Computed values

HSE06 hybrid DFT gives MnGeS2 [C2/m] (-0.5% biaxial strain in the (001) plane) a net magnetic moment μ of 0.0 μB per atom.
DFT-LDA predicts that KCrS2 (potassium chromium disulfide) [R-3m, No. 166] (-1.2% (0001) biaxial strain) has a net magnetic moment μ of 0.8 μB per atom.
revPBE gives CuNiCl4 [Cmmm, No. 65] a net magnetic moment μ of 0.2 μB per atom.
DFT (PBE) gives IrCo [R-3m, No. 166] (remark: not the ground state) a net magnetic moment μ of 0.9 μB per atom.
rVV10 gives PVO4 [Cmmm] a net magnetic moment μ of 0.0 μB per atom.
DFT (PBE) gives Nb2RuIrO8 [Cmmm] (+1.5% uniaxial strain along [010]) a net magnetic moment μ of 0.1 μB per atom.
DFT (PBE) gives Fe2Pt2Co3 [I4/mmm, No. 139] ((100)-plane biaxial strain: +3%, cell clamped out of plane) a net magnetic moment μ of 1.7 μB per atom.
DFT (PBE) gives fcc nickel a net magnetic moment μ of 0.6 μB per atom. Measurements on it find a saturation moment per atom of 0.61 μB (fcc, 0 K).
DFT (PBE) gives WTiV2O8 [Cmmm, No. 65] a net magnetic moment μ of 0.3 μB per atom.
DFT-LDA gives ZrCrN2 [P4/mmm, No. 123] a net magnetic moment μ of 0.7 μB per atom.
DFT (PBE) predicts that GdY [R-3m, No. 166] (remark: not the ground state) has a net magnetic moment μ of 3.6 μB per atom.
DFT (PBE) predicts that AlMoCo6 [P-6m2, No. 187] ((11-20)-plane biaxial strain: +1.6%, cell clamped out of plane) has a net magnetic moment μ of 0.6 μB per atom.
DFT-LDA predicts that MnFe2Ni5 [C222, No. 21] (+1% (001) biaxial strain) has a net magnetic moment μ of 1.4 μB per atom.
DFT (PBEsol) predicts that Fe6SnGe2Si3 [P3m1, No. 156] (under uniaxial strain of +1.2% in the [0001] direction) has a net magnetic moment μ of 0.5 μB per atom.
DFT (PBE) predicts that NbCrAl [Amm2, No. 38] has a net magnetic moment μ of 0.0 μB per atom.
TPSS predicts that Cu2CoSnSe4 (copper cobalt tin selenide) [C2, No. 5] has a net magnetic moment μ of 0.0 μB per atom.
PBE+U gives LiNiFeF6 [P321, No. 150] a net magnetic moment μ of 0.3 μB per atom.
r2SCAN meta-GGA gives NaVO2F2 [P21/m, No. 11] a net magnetic moment μ of 0.0 μB per atom.
DFT (PBEsol) predicts that FeB2 [P6/mmm] (+2.4% uniaxial strain along [0001], other dimensions held) has a net magnetic moment μ of 0.2 μB per atom.
r2SCAN meta-GGA predicts that MgFeV2O6 [P1, No. 1] has a net magnetic moment μ of 0.2 μB per atom.
r2SCAN meta-GGA predicts that Co5Pt2Cu [P3m1, No. 156] has a net magnetic moment μ of 1.2 μB per atom.
DFT (PBEsol) gives NiZn5O6 [P3m1, No. 156] (+1% (0001) biaxial strain) a net magnetic moment μ of 0.2 μB per atom.
r2SCAN+rVV10 gives HfCo5NiGe6 [Cmm2, No. 35] (remark: doubtful: the run may have ended in a false, metastable or unconverged electronic or spin state) a net magnetic moment μ of 0.3 μB per atom.
r2SCAN meta-GGA gives fcc cobalt (-1.2% (001) biaxial strain) a net magnetic moment μ of 1.8 μB per atom. When unstrained Co (fcc, Fm-3m) is measured, the saturation moment per atom is 1.7 μB (approximate value).
WC predicts that LaMn3Si2 [P6/mmm, No. 191] (ferromagnetic configuration) has a net magnetic moment μ of 0.9 μB per atom.
DFT-LDA predicts that ScBiMn2O6 [R3, No. 146] (under uniaxial strain of +1.2% in the [0001] direction) has a net magnetic moment μ of 0.8 μB per atom.
DFT (PBEsol) predicts that Mn3WP2As2 [Pm, No. 6] (+2.4% (001) biaxial strain) has a net magnetic moment μ of 0.7 μB per atom.
DFT (PBE) gives cubic perovskite strontium ferrate(IV) [Pm-3m, No. 221] (AFM stacking of FM (110) layers) a net magnetic moment μ of 0.0 μB per atom. As measured, SrFeO3 (Pm-3m) has a saturation moment per atom of 0.7 μB (in a saturating field, 4 K, pulsed-field magnetization along [111]).
WC predicts that CuMnSb [F-43m] (remark: not the ground state) has a net magnetic moment μ of 1.4 μB per atom.
HSE03 gives Cs2Ni2Cl3I3 [Cm, No. 8] (AFM stacking of FM (001) layers) a net magnetic moment μ of 0.0 μB per atom.
WC gives LuCoMnO4 [R3m, No. 160] (-1.5% (0001) biaxial strain) a net magnetic moment μ of 1.0 μB per atom.
DFT-LDA gives VO2 [I4/m] a net magnetic moment μ of 0.3 μB per atom.